{"compound": "TaS2H", "space_group": "R3m, rhombohedral", "method": "SCAN", "calculated band-gap energy [eV]": 2.30}
{"compound": "SrTiO3 (strontium titanium trioxide)", "space_group": "P21/m, monoclinic", "system": "(010) face, 7.7 Å thick film", "measured": "SrTiO3 (cubic perovskite, Pm-3m): ionisation energy 7.5 eV ((001) face, photoelectron spectroscopy)", "method": "WC", "valence band maximum below the vacuum level [eV]": 4.87}
{"compound": "Sc-Ni-Zn compound ScNi2Zn", "space_group": "P4/mmm, tetragonal", "system": "neutral vacancy on the scandium sublattice, 32-atom simulation cell, with respect to the elemental phases", "method": "PBEsol", "formation energy [eV]": 3.40}
{"compound": "titanium indium antimonide Ti6InSb2", "space_group": "P-62m, hexagonal", "method": "TM", "density of states within about 0.4 eV of the Fermi energy [states/eV per atom]": 0.785}
{"compound": "Sc-Ir-Cu compound Sc3Ir2Cu", "space_group": "P4/mmm, tetragonal", "system": "neutral iridium on the scandium site (14-fold site), 24-atom simulation cell, with respect to the elemental phases", "method": "SOGGA", "remark": "doubtful: it includes the strain energy of another functional's geometry", "formation energy [eV]": 1.87}
{"compound": "Nb-Ru compound Nb4Ru", "space_group": "C2/m, monoclinic", "method": "r2SCAN", "shortest interatomic contact [Å]": 2.674}
{"compound": "yttrium platinum silicide Y2Pt6Si", "space_group": "C2/m, monoclinic", "system": "(110) face, 9.5 Å thick film", "method": "r²SCAN+SOC", "remark": "doubtful: it includes the strain energy of another functional's geometry", "surface energy per unit area [J/m^2]": 1.91}
{"compound": "Mo-Ir compound MoIr3", "space_group": "P63/mmc, hexagonal", "system": "gold-on-iridium substitution, substituted fraction x = 1/18", "method": "HSE06", "density of states within about 0.4 eV of the Fermi energy [states/eV per atom]": 0.503}